First-principles data

PdTe₂ (P3̄m1); TPSS; atomic volume 25.0 Å³/atom [measured: volume = 23.90 Å³/atom (113 K, diffraction)]
Al3PAs2 (P3m1); PET-MAD-S 1.6 (machine-learned potential); lowest zone-center optical phonon frequency (negative if imaginary) 69.33 cm⁻¹